Calculated properties

[rVV10] C14H14Cl2N2OZn (P-1), at 1 GPa (remark: doubtful: the cell isn't fully relaxed): average volume per atom = 10 Å3/atom; vs experiment: C14H14Cl2N2OZn (P-1) at ambient pressure: volume 11.29 Å³/atom (293 K, diffraction)
[SOGGA] PbSiOSe₂ (P2₁2₁2₁, orthorhombic): average volume per atom = 24 Å3/atom
[MACE-MPA-0 (machine-learned potential)] PdCo₃Mn (Imm2, orthorhombic): average volume per atom = 12 Å3/atom
[HSE06 hybrid DFT] Pb₂InPd₂RuMg₃ (Amm2, orthorhombic): average volume per atom = 19 Å3/atom
[HSE06 hybrid DFT] BaGe₆ (Cmcm, orthorhombic): average volume per atom = 24 Å3/atom; vs experiment: volume 22.73 Å³/atom (293 K, diffraction)
[DFT (PBEsol)] BiScO₃ (Pm3̄m, cubic): average volume per atom = 13 Å3/atom; vs experiment: BiScO3 (C2): volume 13.73 Å³/atom (diffraction)
[DFT (PBEsol)] Ba3Be3As2PH3 (R3), +2.4% biaxial strain in the (10-10) plane: average volume per atom = 18 Å3/atom
[r2SCAN meta-GGA] InAgTe₂ (I4̄2d, tetragonal), under 1 GPa pressure: average volume per atom = 33 Å3/atom; vs experiment: InAgTe2 (I-42d) at ambient pressure: volume 33.02 Å³/atom (diffraction)
[SevenNet-0 (machine-learned potential)] ZrCr₄Se₈ (P3̄m1, trigonal), ε_biax = +0.75% in the (0001) plane: average volume per atom = 22 Å3/atom
[r2SCAN meta-GGA] Hg₂PoTe (P4/mmm, tetragonal), under uniaxial strain of +2% in the [110] direction: average volume per atom = 30 Å3/atom
[N12] In₄N₃P (Cm, monoclinic), ε_biax = +0.8% in the (001) plane: average volume per atom = 18 Å3/atom
[mBEEF] YMg₂AsO₆ (R3, rhombohedral), 100% unlike-species pairs, R3 ordering: average volume per atom = 11 Å3/atom
[r2SCAN meta-GGA] In6Ag2Ga (P-3m1): average volume per atom = 24 Å3/atom
[r2SCAN meta-GGA] In₇PAs₂Sb₄ (R3m, rhombohedral): average volume per atom = 32 Å3/atom
[r2SCAN meta-GGA] Au₂Pd₉W (I4/mmm, tetragonal): average volume per atom = 15 Å3/atom
[EAM (force field)] CuCo₂Ti₃ (P3̄m1, trigonal): average volume per atom = 14 Å3/atom
[r2SCAN meta-GGA] NpAsSe (P4/nmm, tetragonal): average volume per atom = 23 Å3/atom
[vdW-DF2] Cd3MnS3Se (P4/mmm) (remark: not the ground state): average volume per atom = 23 Å3/atom
[r2SCAN meta-GGA] In₃Sc₂B₂N₇ (I4mm, tetragonal): average volume per atom = 11 Å3/atom
[GFN1-xTB (tight binding)] TaTi₃C₃ (Cmcm, orthorhombic), ε_biax = +0.8% in the (010) plane: average volume per atom = 11 Å3/atom
[r2SCAN meta-GGA] Sn₄PdNiFe₂Ta₄ (I4̄, tetragonal): average volume per atom = 18 Å3/atom
[DFT (PBEsol)] HgS (P3m1): average volume per atom = 25 Å3/atom; vs experiment: HgS (F-43m): volume 25.05 Å³/atom (diffraction)
[MS-PBEl] LaGe (Cmcm, orthorhombic): average volume per atom = 27 Å3/atom
[r2SCAN meta-GGA] Ag6Cu (R-3): average volume per atom = 17 Å3/atom
[EAM (force field)] Pt₅Co₂Fe (Imma, orthorhombic): average volume per atom = 13 Å3/atom
[MACE-MPA-0 (machine-learned potential)] GaIn₄Sb₄As (I4̄m2, tetragonal): average volume per atom = 33 Å3/atom
[DFT (PBEsol)] Hg₂Pb₂SSe₃ (R3m, rhombohedral): average volume per atom = 32 Å3/atom
[DFT (PBEsol)] Fe6ZrGe4 (R-3m), spins parallel: average volume per atom = 13 Å3/atom
[MACE-MPA-0 (machine-learned potential)] Sc9Al3O2 (P-3m1), -2.4% uniaxial strain along [11-20]: average volume per atom = 18 Å3/atom
[DFT (PBEsol)] ZrTaMo4 (Cmmm): average volume per atom = 17 Å3/atom
[r²SCAN+rVV10] FeCo3Ru4Ni6 (Pm): average volume per atom = 12 Å3/atom
[r2SCAN meta-GGA] FeSi5 (I4/mcm): average volume per atom = 13 Å3/atom